First-principles data

According to r2SCAN meta-GGA, Al4AsPSb2 [Cm] (remark: doubtful: it includes the strain energy of another functional's geometry) has an E_mix (ref. Al2AsSb and Al2PSb, both Cm) of 1.526 meV/atom.
At the r2SCAN+rVV10 level, the neutral V_Mo defect (site 2 of 2) in W2Mo2S5Se3 [P3m1] (36-atom cell, from the pure elements) (remark: doubtful: it includes the strain energy of another functional's geometry) shows a formation enthalpy of 6.05 eV.
At the DFT (PBE) level, β-quartz GeO2 (remark: doubtful: it includes the strain energy of another functional's geometry) shows an E_f of -1.46 eV per atom. Experiment gives GeO2 (phase not stated) a formation enthalpy of -580 kJ/mol (298 K).
At the SevenNet-l3i5 (machine-learned potential) level, the neutral V_Si defect (site 2 of 4) in SnSi4C3Ge2 [Cm] (30-atom cell, from the pure elements) shows a formation enthalpy of -0.25 eV.
At the DFT (PBE) level, BaNCSCl [P21/m] shows an average volume per atom of 24.4 Å^3/atom. In the lab, it shows a volume of 23.32 Å³/atom (diffraction).
According to DFT (PBEsol), the (11-20) face of NiCu [P-6m2] (6.2 Å film) has a γ_surf of 2.39 J/m².
According to PBEsol+D3(BJ), tetragonal GeS2 [I-42d] has a calculated E_g^dir of 2.584 eV.
At the DFT-LDA level, the (11-20) face of Mg2AsI [P3m1] (6.2 Å film) shows an electron affinity χ of 4.34 eV.